{"compound": "MgVF5", "space_group": "C2/c", "method": "SCAN", "remark": "doubtful: it includes the strain energy of another functional's geometry", "formation energy per atom [eV atom⁻¹]": -3.47}
{"compound": "zircon-type ScAsO4", "space_group": "I41/amd", "method": "SevenNet-l3i5 (machine-learned potential)", "formation energy per atom [eV atom⁻¹]": -2.23}
{"compound": "NiSi", "space_group": "Pmmn", "measured": "NiSi (Pnma): formation enthalpy -86.3 kJ/mol", "method": "PBEsol", "formation energy per atom [eV atom⁻¹]": -0.55}
{"compound": "InGa3As2Sb2", "space_group": "P3m1", "method": "PBE", "formation energy per atom [eV atom⁻¹]": -0.16}
{"compound": "In5Al2As5Sb2", "space_group": "R3m", "method": "LDA", "remark": "doubtful: it includes the strain energy of another functional's geometry", "formation energy per atom [eV atom⁻¹]": -0.21}
{"compound": "Cs2Pb2Br3Cl3", "space_group": "Fmmm", "method": "PET-OMAD-S+D3(BJ) (machine-learned potential)", "formation energy per atom [eV atom⁻¹]": -1.54}
{"compound": "wurtzite BeTe", "method": "PBEsol", "remark": "doubtful: it includes the strain energy of another functional's geometry", "formation energy per atom [eV atom⁻¹]": -0.34}
{"compound": "InGa2Al3P6", "space_group": "P31m", "method": "WC", "remark": "doubtful: it includes the strain energy of another functional's geometry", "formation energy per atom [eV atom⁻¹]": -0.45}
{"compound": "In3GaAlSb5", "space_group": "Pm", "method": "PBE", "formation energy per atom [eV atom⁻¹]": -0.12}
{"compound": "Ta2TiC3", "space_group": "Immm", "method": "PBE", "remark": "doubtful: it includes the strain energy of another functional's geometry", "formation energy per atom [eV atom⁻¹]": -0.78}
{"compound": "CoSnO3", "space_group": "R3c", "method": "PBE", "remark": "not the ground state", "formation energy per atom [eV atom⁻¹]": -1.20}
{"compound": "VCrBr3Cl3", "system": "2D sheet", "method": "MS2", "remark": "doubtful: it includes the strain energy of another functional's geometry", "formation energy per atom [eV atom⁻¹]": -1.30}
{"compound": "SnGe3S2Se2", "space_group": "Pm", "method": "optB88-vdW", "remark": "doubtful: it includes the strain energy of another functional's geometry", "formation energy per atom [eV atom⁻¹]": -0.41}
{"compound": "Cs4Ba3Na5", "space_group": "Amm2", "method": "LDA", "formation energy per atom [eV atom⁻¹]": 0.09}
{"compound": "Cd3CoSeS3", "space_group": "Amm2", "method": "PBE", "formation energy per atom [eV atom⁻¹]": -0.43}
{"compound": "HfTiV2O8", "space_group": "Pm", "method": "PBE", "formation energy per atom [eV atom⁻¹]": -2.77}